Computed values

Na2PbMnP2O8 in No. 164 was studied in SevenNet-l3i5 (machine-learned potential), where its atomic volume equals 12.9 Å³/atom.

Within LDA, SrLiSn in No. 187 is found to have an atomic volume of 26.2 Å³/atom.

Within SOGGA, VCo3 in No. 221 is found to have an atomic volume of 10.3 Å³/atom. Experiment gives VCo3 (P6/mmm) a volume of 11.21 Å³/atom (diffraction).

Within PBEsol, Hf3Ru in Pm-3n is found to have an atomic volume of 18.7 Å³/atom.